Computed values

Task: estimate the DFT (PBE) result for Fe₂WO₆ (P4₂/mmc).
Answer: largest atomic moment 3.18 μB, magnetisation 0.00 T and lead of parallel spins over the best other order -329 meV per magnetic atom

Q: What does r2SCAN meta-GGA give for LaZrAs (I4/mmm)?
A: The largest atomic moment is 0.22 μB, the magnetisation is 0.00 T, the size of the spin polarisation at Fermi level is 0.0 % and the lead of parallel spins over the best other order is -3 meV per magnetic atom.

Task: estimate the r2SCAN meta-GGA result for Mn₂Co₃IrSi₂ (P4̄m2).
Answer: largest atomic moment 3.24 μB, magnetisation 1.25 T, size of the spin polarisation at Fermi level 100 % and lead of parallel spins over the best other order 91.3 meV per magnetic atom

Task: estimate the r2SCAN meta-GGA result for Gd₂MgTe₄ (P3̄m1).
Answer: largest atomic moment 7.03 μB, magnetisation 0.32 T and lead of parallel spins over the best other order -1 meV per magnetic atom

Task: estimate the r2SCAN+rVV10 result for Ag2CoBr4 (I-42m).
Answer: largest atomic moment 2.49 μB, magnetisation 0.00 T and lead of parallel spins over the best other order -2 meV per magnetic atom

Task: estimate the r2SCAN+U result for Mg₃NiO₄ (P4/mmm).
Answer: largest atomic moment 1.66 μB, magnetisation 0.00 T and lead of parallel spins over the best other order -84 meV per magnetic atom

Task: estimate the r2SCAN meta-GGA result for LuTaGe (I4/mmm).
Answer: largest atomic moment 0.11 μB, magnetisation 0.07 T, size of the spin polarisation at Fermi level 14 % and lead of parallel spins over the best other order 20 meV per magnetic atom

Q: What does r2SCAN meta-GGA give for ScMnCo4 (P63mc)?
A: The largest atomic moment is 3.83 μB, the magnetisation is 1.52 T, the size of the spin polarisation at Fermi level is 67 % and the lead of parallel spins over the best other order is 142 meV per magnetic atom.

Q: What does r2SCAN+rVV10 give for Na₂GdI₅ (C2/m)?
A: The largest atomic moment is 7.00 μB, the magnetisation is 0.00 T and the lead of parallel spins over the best other order is -1 meV per magnetic atom.

Task: estimate the r2SCAN meta-GGA result for RbFeO(SO4) (Pna21).
Answer: largest atomic moment 3.66 μB, magnetisation 0.00 T and lead of parallel spins over the best other order -268 meV per magnetic atom

Task: estimate the r2SCAN+U result for CdFeCl4 (P-42c) (remark: the magnetic order is undecided).
Answer: largest atomic moment 3.52 μB, magnetisation 0.27 T and lead of parallel spins over the best other order 0.0 meV per magnetic atom

Q: What does r2SCAN meta-GGA give for TlUO₃ (Fd3̄m)?
A: The largest atomic moment is 0.84 μB, the magnetisation is 0.00 T, the size of the spin polarisation at Fermi level is 0.0 % and the lead of parallel spins over the best other order is -9 meV per magnetic atom.

Q: What does r2SCAN+rVV10 give for NaMnAs (Pnma)?
A: The largest atomic moment is 4.05 μB, the magnetisation is 0.00 T and the lead of parallel spins over the best other order is -310 meV per magnetic atom.
Measurements on NaMnAs (P4/nmm) find an ordered moment of 4.01 μB (powder, for Mn, 14 K, neutron diffraction).

Q: What does r2SCAN meta-GGA give for Th2PaO6 (Immm)?
A: The largest atomic moment is 0.73 μB, the magnetisation is 0.00 T and the lead of parallel spins over the best other order is -9 meV per magnetic atom.

Q: What does r2SCAN+rVV10 give for Li₂MnS₃ (C2/m)?
A: The largest atomic moment is 2.97 μB, the magnetisation is 0.00 T and the lead of parallel spins over the best other order is -2.7 meV per magnetic atom.

Task: estimate the r2SCAN+rVV10 result for cobalt(II,III) oxide (Fd3̄m).
Answer: largest atomic moment 2.33 μB, magnetisation 0.00 T and lead of parallel spins over the best other order -22 meV per magnetic atom
In experiments on it, the ordered moment is 3.26 μB (spinel, for Co, 4.2 K, Co2+ on tetrahedral A sites).

Q: What does r2SCAN+U give for Ca₂FeClF₆ (P4/mmm)?
A: The largest atomic moment is 3.95 μB, the magnetisation is 0.00 T and the lead of parallel spins over the best other order is -138 meV per magnetic atom.

Q: What does r2SCAN meta-GGA give for Na₂TiO₂ (P3̄m1) (remark: the magnetic order is undecided)?
A: The largest atomic moment is 0.71 μB, the magnetisation is 0.17 T, the size of the spin polarisation at Fermi level is 77 % and the lead of parallel spins over the best other order is 0.1 meV per magnetic atom.

Q: What does r2SCAN+U give for Ca₂CrVO₆ (P2₁/c)?
A: The largest atomic moment is 2.28 μB, the magnetisation is 0.00 T and the lead of parallel spins over the best other order is -34.4 meV per magnetic atom.

Q: What does r2SCAN+rVV10 give for Cs₂LiCrBr₆ (P3̄m1)?
A: The largest atomic moment is 2.84 μB, the magnetisation is 0.00 T and the lead of parallel spins over the best other order is -2 meV per magnetic atom.

Task: estimate the r2SCAN meta-GGA result for Na₂SrCuF₇ (Cmmm).
Answer: largest atomic moment 1.16 μB, magnetisation 0.00 T and lead of parallel spins over the best other order -171 meV per magnetic atom

Task: estimate the r2SCAN meta-GGA result for Lu₄Ta₃Os₉ (Pm3̄m).
Answer: largest atomic moment 0.58 μB, magnetisation 0.04 T, size of the spin polarisation at Fermi level 55 % and lead of parallel spins over the best other order 20 meV per magnetic atom

Task: estimate the r2SCAN+rVV10 result for Na₂NiOsO₆ (P2₁/c).
Answer: largest atomic moment 1.58 μB, magnetisation 0.00 T and lead of parallel spins over the best other order -66 meV per magnetic atom